First-principles data

optB88-vdW gives scrutinyite-type SnO2 (remark: doubtful) a hole conductivity effective mass (directional harmonic mean) of 2.181 m_e.
PBEsol predicts that cubic Li4HF3 (Pm-3m, No. 221) (+0.75% uniaxial strain along [111]) has a hole conductivity effective mass (directional harmonic mean) of 1.950 m_e, a strain energy Es of 0.183 meV/atom and a tension-positive uniaxial stress of 0.990 GPa.
r²SCAN predicts that orthorhombic Pb4CdSeTe4 (Imm2, No. 44) (remark: doubtful) has a hole conductivity effective mass (directional harmonic mean) of 0.206 m_e.
r²SCAN predicts that orthorhombic TeSeO4 (Ima2, No. 46) (-4.5% biaxial strain in the (100) plane) has a hole conductivity effective mass (directional harmonic mean) of 1.360 m_e, a strain energy Es of 18.31 meV/atom and a ⟨σ∥⟩ (tension positive) of -4.346 GPa.
AM05 predicts that defect chalcopyrite HgGa2Se4 (I-4) (+3% uniaxial strain along [001]) has a hole conductivity effective mass (directional harmonic mean) of 0.244 m_e.
PBEsol gives Sr2STe (P4/nmm) a hole conductivity effective mass (directional harmonic mean) of 0.686 m_e.
LDA predicts that rhombohedral CrPbZnMgO6 (R3, No. 146) has a hole conductivity effective mass (directional harmonic mean) of 1.234 m_e.
HSE06 gives orthorhombic SnPbS2 (Amm2, No. 38) (-1% biaxial strain in the (001) plane) (remark: doubtful) a hole conductivity effective mass (directional harmonic mean) of 0.207 m_e.
r²SCAN predicts that orthorhombic ordered Cs0.5Rb0.5NaSe0.5S0.5 (Amm2, No. 38) has a hole conductivity effective mass (directional harmonic mean) of 1.319 m_e and a ΔE relative to the Imm2 configuration of -1.087 meV/atom.
rSCAN gives W2Mo2Se3Te5 (P3m1) a hole conductivity effective mass (directional harmonic mean) of 1.786 m_e.
WC predicts that B1 AlN (-1.5% uniaxial strain along [001]) has a hole conductivity effective mass (directional harmonic mean) of 0.601 m_e.
PBEsol+SOC predicts that BeCd2Se2Te (P3m1) has a hole conductivity effective mass (directional harmonic mean) of 0.190 m_e.
TASK predicts that YLuAl2O6 (P-3m1) has a hole conductivity effective mass (directional harmonic mean) of 1.312 m_e.
r2SCAN+D4 predicts that Zn3P2O8 (P-1) has a hole conductivity effective mass (directional harmonic mean) of 1.692 m_e.
PBEsol gives Pb4SSe2Te (P-4m2) a hole conductivity effective mass (directional harmonic mean) of 0.486 m_e.
In experiments on WSe2 (monolayer, P63/mmc), the hole mass is 0.45 m_e (monolayer, temperature dependence of Shubnikov-de Haas oscillation amplitude). AK13 gives hexagonal WSe2 (P-6m2, No. 187) (at 2 GPa) (remark: doubtful) a hole conductivity effective mass (directional harmonic mean) of 1.158 m_e.
r2SCAN+D3(BJ) gives C6H8N2O2 (P21/c) a hole conductivity effective mass (directional harmonic mean) of 2.811 m_e.
HSE06+D3 gives rhombohedral C3H12AlN (R3m, No. 160) (remark: doubtful) a hole conductivity effective mass (directional harmonic mean) of 3.604 m_e.
MN15-L gives orthorhombic ZrSi3C4 (Amm2, No. 38) a hole conductivity effective mass (directional harmonic mean) of 1.244 m_e.
PBEsol gives orthorhombic Ag2TlCsBr4 (I222, No. 23) a hole conductivity effective mass (directional harmonic mean) of 0.729 m_e, a polycrystalline shear modulus in the Voigt-Reuss-Hill approximation of 3.29 GPa, a Young's modulus E in the Hill approximation of 8.95 GPa, a Poisson's ratio (Voigt–Reuss–Hill average) of 0.359 and a longitudinal sound speed in the polycrystalline material of 1.676 km s⁻¹.
mTASK gives tetragonal ZrAu3NaTe4 (P-42m, No. 111) (-2.4% biaxial strain in the (100) plane) a hole conductivity effective mass (directional harmonic mean) of 0.541 m_e.
HSE06 predicts that Na2ZnBr4 (Cmmm) (+2% biaxial strain in the (001) plane) (remark: doubtful) has a hole conductivity effective mass (directional harmonic mean) of 1.160 m_e.
r²SCAN predicts that rhombohedral VScB2O6 (R-3, No. 148) (remark: doubtful) has a hole conductivity effective mass (directional harmonic mean) of 4.362 m_e.
r2SCAN+rVV10 gives trigonal HgB2C8N8 (P-3m1, No. 164) (remark: doubtful) a hole conductivity effective mass (directional harmonic mean) of 3.714 m_e.
AM05 predicts that trigonal MgPbS2 (P3m1, No. 156) (at 4 GPa) has a hole conductivity effective mass (directional harmonic mean) of 0.586 m_e.
PBEsol predicts that monoclinic In2YbO4 (C2/m, No. 12) (+3% shear strain between [0001] and [1-100]) (remark: doubtful: it relaxed to a cell whose proportions differ from the given one's by over 8%; 4f levels left out) has a hole conductivity effective mass (directional harmonic mean) of 1.585 m_e, a strain energy Es of 1.326 meV/atom and a shear stress of 0.984 GPa.
HSE06 predicts that double perovskite YbNaCs2Cl6 (remark: doubtful) has a hole conductivity effective mass (directional harmonic mean) of 1.890 m_e.
TASK predicts that tetragonal AuSr2LiO4 (P4/mmm, No. 123) (+2% biaxial strain in the (001) plane) has a hole conductivity effective mass (directional harmonic mean) of 1.384 m_e.
optB88-vdW gives MgGa2S4 (R3m) (remark: doubtful) a hole conductivity effective mass (directional harmonic mean) of 0.874 m_e.
rVV10 gives triclinic C16H4F6P2Se2 (P-1, No. 2) (remark: doubtful: the cell isn't fully relaxed) a hole conductivity effective mass (directional harmonic mean) of 2.318 m_e.
r²SCAN predicts that trigonal AgLi2F3 (P-3m1, No. 164) (remark: doubtful) has a hole conductivity effective mass (directional harmonic mean) of 2.983 m_e.
WC gives tetragonal Cs2SCl2Br4 (I4/mmm, No. 139) (remark: doubtful) a hole conductivity effective mass (directional harmonic mean) of 1.218 m_e.